Simulation summary

formula & symmetry & system & theory & remark & computed band gap Eg [eV] & experiment \\
\hline
Ga1 Li1 O2 & P41212 & - & DFT-HSE06 & - & 5.06 & Ga1 Li1 O2 (orthorhombic, Pna21): band gap = 5.6 eV \\
Al1 As1 In2 Sb2 & Pm & +1% biaxial strain in the (010) plane, other dimensions held & PBE+D3(BJ) & - & 0.00 & - \\
tetragonal SrC2 & I4/mmm & +3% uniaxial strain along [001], other dimensions held & DFT-PBEsol & - & 1.46 & - \\
Ge1 O8 Si1 Zr2 & I-4 & - & DFT-HSE06 & - & 5.76 & - \\
Al2 Co6 Fe3 In1 & Immm & -3.6% biaxial strain in the (001) plane & RPBE & - & 0.00 & - \\
Al1 As1 In1 P1 & Pmm2 & +3% biaxial strain in the (001) plane & PBE0@PBE & - & 2.14 & - \\
ordered In0.5Ga1.5O3 & Pc & - & PBE0@PBE & - & 4.22 & In0.5Ga1.5O3 (alloy): band gap = 4.55 eV (film) \\
CSi11 & Cm & - & DFT-PBE & - & 0.00 & - \\
La2 O3 & Pbcn & - & HSE06@PBE & - & 5.74 & La2 O3 (P-3m1): band gap = 6.0 eV (approximate) \\
Ge1 O8 Si2 Sn1 & C2/m & - & GW (G0W0 from PBE) & - & 4.77 & - \\
2H-WTe2 & - & - & rVV10 & - & 0.78 & WTe2 (1T', 6-layer polytype): band gap = 0.06 eV (quantum spin Hall monolayer on bilayer graphene/6H-SiC, scanning tunneling spectroscopy) \\
As1 Ga1 In1 P1 & Cm & - & DFT-r2SCAN & - & 0.85 & - \\
Br1 Cs2 F6 Te1 & Fm-3m & on the lattice of Cs2SeBrF6 & optB88-vdW & - & 0.00 & - \\
Hf3 O8 Sn1 & P4/mmm & - & HSEsol & - & 2.89 & - \\
Bi1 Ca2 Nb1 O6 & I4/m & - & HSE06@PBE & - & 3.32 & - \\
Si2GeO6 & C222 & +3% biaxial strain in the (001) plane & HSE06@PBE & - & 6.23 & - \\
ordered CdSe0.5Te0.5 & P-4m2 & - & HSE06@PBE & - & 1.20 & - \\
S2 Se2 Ta1 Ti1 & C2/m & -1.5% biaxial strain in the (100) plane & PBE+D3(BJ) & - & 0.00 & - \\
Sn1 Te4 Zr1 & I-4 & - & DFT (LDA) & doubtful: the gap is so narrow that the bands may be crossed or inverted & 0.11 & - \\
bcc Ta & - & - & PBE+SOC & - & 0.00 & band gap = 0 eV (a metal, no gap) \\
Mo1 Ru3 & P63/mmc & +3% biaxial strain in the (0001) plane, other dimensions held & DFT-r2SCAN & - & 0.00 & - \\
AuAgSn3 & C2 & +2.4% shear strain between [001] and [010] & PBE+D3(BJ) & - & 0.00 & - \\
ordered In0.5Al0.5N & P3m1 & on the lattice of GaAlN2 & PBE0@PBE & - & 2.75 & In0.5Al0.5N (alloy, wurtzite, P63mc): optical gap = 2.56 eV (film, sputtered on sapphire, degenerate n-type 10^20-10^21 cm-3, Burstein-Moss shifted) \\
O8 Sc1 Ta2 Y1 & P2 & -1.6% biaxial strain in the (001) plane & HSEsol & - & 5.75 & - \\